Computed values

Within HSEsol, Hf3Ga3Al2 (space group Pmmm) is found to have a volume of 17.4 Å³ per atom.
Within PET-OMat-S (machine-learned potential), Si5Ge4Sn (space group No. 44) (uniaxially strained by +1.2% along [001]) is found to have a volume of 23.2 Å³ per atom.
Al2TeSe (space group No. 156) was studied in r2SCAN+D3(BJ), where its volume equals 27.9 Å³ per atom.
Within PET-OMat-S (machine-learned potential), intermetallic Mg4RuAg3 (space group No. 123) is found to have a volume of 17.7 Å³ per atom.
When TlSbTe2 (R-3m) at ambient pressure is measured, the volume is 32.93 Å³/atom (diffraction). Within r²SCAN, TlSbTe2 (space group No. 166) (at a pressure of 4.5 GPa) is found to have a volume of 30.7 Å³ per atom.
Ba2GaNbO6 (barium gallium niobium oxide) (space group No. 123) (uniaxially strained by -2.4% along [100]) was studied in PBEsol, where its volume equals 13.0 Å³ per atom.
In the lab, unstrained MnPd3 (I4/mmm) shows a volume of 14.83 Å³/atom (diffraction). ZrAl3-type MnPd3 (biaxial ε∥ = -4.5%, (001) plane) was studied in PBEsol, where its volume equals 13.9 Å³ per atom.
CuInF4 (space group P-43m) (at 4 GPa) was studied in rev-vdW-DF2, where its volume equals 16.0 Å³ per atom.
Within TPSS, Cs2LiFeCl6 (cesium lithium iron chloride) (space group No. 225) (remark: not the ground state) is found to have a volume of 26.7 Å³ per atom.
Mn3Fe3Pt2Ni2 (space group P4mm) (at 1.5 GPa) was studied in PBEsol, where its volume equals 12.1 Å³ per atom.
LaY2O4 (lanthanum yttrium oxide) (space group No. 63) (biaxial ε∥ = -0.75%, (001) plane) was studied in PBEsol, where its volume equals 14.3 Å³ per atom.
Within r²SCAN, Li5PSe (space group No. 123) is found to have a volume of 15.3 Å³ per atom.
Zr2RuGe2 (zirconium ruthenium germanide) (space group No. 127) (uniaxially strained by -0.5% along [110]) was studied in HSE06, where its volume equals 17.3 Å³ per atom.
Within r2SCAN+D3(BJ), TiPtS4 (titanium platinum sulfide) (space group No. 10) is found to have a volume of 19.1 Å³ per atom.
Within PBEsol, intermetallic TiZnPb2 (space group No. 123) is found to have a volume of 21.3 Å³ per atom.
ZnV2Se4 (zinc vanadium selenide) (space group No. 12) (biaxial ε∥ = +0.5%, (001) plane) was studied in r²SCAN, where its volume equals 18.7 Å³ per atom.
Within r²SCAN, BaPbAu2As2 (barium lead gold arsenide) (space group No. 164) (biaxial ε∥ = -0.8%, (11-20) plane) is found to have a volume of 25.3 Å³ per atom.
LiNi2IO6 (space group No. 146) was studied in r²SCAN, where its volume equals 10.4 Å³ per atom.
BaHgCu2P2 (barium mercury copper phosphide) (space group No. 164) was studied in PBEsol, where its volume equals 19.0 Å³ per atom.
Within PET-OMat-S (machine-learned potential), Zr2TeSe (space group No. 38) is found to have a volume of 21.9 Å³ per atom.
intermetallic ScNi4Co (space group No. 216) was studied in PBEsol, where its volume equals 12.0 Å³ per atom.
Within HSE06, intermetallic SrPdIn (space group No. 189) is found to have a volume of 25.2 Å³ per atom.
Within PBEsol, LiCu2TaSeS3 (space group No. 5) is found to have a volume of 22.7 Å³ per atom.
Within MACE-MPA-0 (machine-learned potential), intermetallic MgCoIrSn (space group No. 216) (biaxial ε∥ = -3%, (110) plane) is found to have a volume of 14.8 Å³ per atom.